## zinc blende magnesium telluride, -2% uniaxial strain along [110]
GGA-PBEsol results
remark: without LO-TO splitting
top optical phonon: 243 cm-1
experiment: unstrained MgTe (phase not stated): zone-centre TO phonon = 235 cm⁻¹ (300 K, Raman spectroscopy)

## FeO6Sr2Ta [#225]
HSE06 hybrid DFT results
remark: not the ground state; without LO-TO splitting
top optical phonon: 879 cm-1

## CoPt5 [P4/mmm]
MACE-MPA-0 (machine-learned potential) results
remark: without LO-TO splitting
top optical phonon: 212 cm-1

## BaLaO6RuSr [#146], +3% uniaxial strain along [11-20], other dimensions held
HSE06 hybrid DFT results
remark: not the ground state; without LO-TO splitting
top optical phonon: 723 cm-1

## CdSe3TeZn3 [#8], +1.5% uniaxial strain along [001]
GGA-PBEsol results
remark: without LO-TO splitting
top optical phonon: 201 cm-1

## BCuRh2Sc [#123]
GGA-PBEsol results
remark: without LO-TO splitting
top optical phonon: 628 cm-1

## Hg2MgSTe2 [#8]
r2SCAN meta-GGA results
remark: without LO-TO splitting
top optical phonon: 340 cm-1

## VFe3 [Pm-3m], +1% uniaxial strain along [111]
CHGNet 0.3.0 (machine-learned potential) results
remark: without LO-TO splitting
top optical phonon: 246 cm-1

## NO3Sr2Ta [#63]
r2SCAN meta-GGA results
remark: without LO-TO splitting
top optical phonon: 994 cm-1

## AuI2Rb [#194]
GGA-PBEsol results
remark: without LO-TO splitting
top optical phonon: 212 cm-1

## titanium diselenide [#136]
GGA-PBEsol results
remark: without LO-TO splitting
top optical phonon: 322 cm-1

## CN3Ta2Ti2 [#6]
GGA-PBEsol results
remark: without LO-TO splitting
top optical phonon: 684 cm-1

## Pb2SSe [#141], at 1 GPa
SevenNet-l3i5 (machine-learned potential) results
remark: without LO-TO splitting
top optical phonon: 166 cm-1

## h-boron nitride
rVV10 results
remark: without LO-TO splitting
top optical phonon: 1321 cm-1
experiment: highest zone-centre phonon = 1366 cm⁻¹ (hexagonal, AA' stacking, Raman spectroscopy)

## SiGe [Amm2], +1.5% shear strain between [100] and [001]
HSE06 hybrid DFT results
remark: without LO-TO splitting
top optical phonon: 487 cm-1
experiment: Si0.5Ge0.5 (diamond-type random alloy, Fd-3m): highest zone-centre phonon = 490 cm⁻¹ (film, 300 K, Raman scattering)

## TaSe2 [R-3m], +3% biaxial strain in the (0001) plane
optPBE-vdW results
remark: without LO-TO splitting
top optical phonon: 240 cm-1

## AgPtTaZn [#119], on the lattice of TaRhPtZn
r2SCAN meta-GGA results
remark: without LO-TO splitting
top optical phonon: 212 cm-1

## HfN2NbTi2 [#6]
GGA-PBEsol results
remark: without LO-TO splitting
top optical phonon: 601 cm-1

## MgS2Zn [#160]
r2SCAN meta-GGA results
remark: without LO-TO splitting
top optical phonon: 364 cm-1

## MgSc2Se4 [I-42m], on the lattice of MgAl2Se4
GGA-PBEsol results
remark: without LO-TO splitting
top optical phonon: 342 cm-1

## I6In2NaY [#146]
SevenNet-0 (machine-learned potential) results
remark: without LO-TO splitting
top optical phonon: 130 cm-1

## foordite tin niobate, -4.5% biaxial strain in the (001) plane
GGA-PBEsol results
remark: without LO-TO splitting
top optical phonon: 903 cm-1

## As2GaSb [#166]
GGA-PBEsol results
remark: without LO-TO splitting
top optical phonon: 174 cm-1

## CaAuLi [Imm2], at 6 GPa
HSE06 hybrid DFT results
remark: without LO-TO splitting
top optical phonon: 412 cm-1

## A-type yttria, at 8 GPa
r2SCAN meta-GGA results
remark: without LO-TO splitting
top optical phonon: 534 cm-1
experiment: Y2O3 (Ia-3) at ambient pressure: highest zone-centre phonon = 592 cm⁻¹ (powder, Raman)

## EuIO4Sc2 [#123]
MACE-MPA-0 (machine-learned potential) results
remark: without LO-TO splitting
top optical phonon: 487 cm-1

## VRhZn [P4/nmm], -3% biaxial strain in the (001) plane
GGA-PBEsol results
remark: without LO-TO splitting
top optical phonon: 350 cm-1

## GaSiTi [#63], -0.8% uniaxial strain along [010]
GGA-PBEsol results
remark: without LO-TO splitting
top optical phonon: 398 cm-1

## CoMg [#123]
PET-OMat-S (machine-learned potential) results
remark: without LO-TO splitting
top optical phonon: 298 cm-1

## Ag4Au2NbS8Ta [#115], -1% biaxial strain in the (001) plane
GGA-PBEsol results
remark: without LO-TO splitting
top optical phonon: 388 cm-1

## AsSiTe2Ti2 [#115]
rVV10 results
remark: without LO-TO splitting
top optical phonon: 330 cm-1

## calcium trisulfide [#41], -0.75% biaxial strain in the (001) plane
r2SCAN meta-GGA results
remark: without LO-TO splitting
top optical phonon: 494 cm-1